## H-type La2Si2O7
r²SCAN results
volume: 13.2 Å³/atom
experiment: volume = 13.17 Å³/atom (diffraction)